Computed values

According to r2SCAN+rVV10, PdCu (Pmmn) (keeping the PdAg lattice) has a mean Fermi velocity ⟨v_F⟩ of 4.194 10⁵ m/s.
According to DFT-PBEsol, FeCo2Ga (Fm-3m) (at 6 GPa) has a total magnetic moment per atom of 1.24 μB per atom. Experiment gives FeCo2Ga (Fm-3m) at ambient pressure a saturation moment per atom of 1.292 μB.
According to PET-OMat-S (machine-learned potential), BSiPN₄ (R3) has a polycrystalline shear modulus in the Voigt-Reuss-Hill approximation of 94.36 GPa, a Hill-averaged Young's modulus of 245.5 GPa, a single-crystal elastic constant C11 of 439.6 GPa, a single-crystal elastic constant C12 of 112.1 GPa, a single-crystal elastic constant C13 of 100.4 GPa and a single-crystal elastic constant C33 of 355.0 GPa.
At the PET-OMAD-S (machine-learned potential) level, Ga₅Al₃Bi₈ (R3m) shows a ΔE_f of 0.08 eV atom⁻¹.